Computed values

| Crystal | Symmetry | Case | experiment | Theory | Volume [Å³/atom] |
|---|---|---|---|---|---|
| Zr6RuRh | I4/mmm, no. 139 | - | - | DFT-r2SCAN | 20.2 |
| CdN3 | P2_1/c, no. 14 | 4 GPa | - | PET-OMat-S+D3(BJ) (machine-learned potential) | 13.6 |
| SrIr2P2 | I4/mmm, no. 139 | -3% [110] uniaxial strain | - | PET-MAD-S 1.6 (machine-learned potential) | 18.8 |
| Zr3In | P6_3/mmc, no. 194 | - | Zr3In (Pm-3m): volume = 22.18 Å³/atom (diffraction) | DFT-r2SCAN | 22.5 |
| NbTaGe | I4/mmm, no. 139 | - | - | r²SCAN-L | 17.5 |
| Mg2Pt2Ga | Immm, no. 71 | - | - | DFT-r2SCAN | 17.3 |
| Mg4LaAl3 | P4/mmm | -3% biaxial strain in the (100) plane | - | DFT-r2SCAN | 23.1 |
| BaO6 | C2/c, no. 15 | - | - | SOGGA | 14.6 |
| TaNbVO6 | Cm, no. 8 | moments aligned in the same direction | - | DFT-PBEsol | 12.1 |
| Ti2BAs | Cmcm, no. 63 | - | - | r²SCAN+SOC | 14.3 |
| FeCo7 | Fm-3m, no. 225 | under biaxial strain of +2% in the (001) plane | - | MEAM (force field) | 11.4 |
| SbSe2 | C2/m, no. 12 | - | - | HSE06+D3 | 28.5 |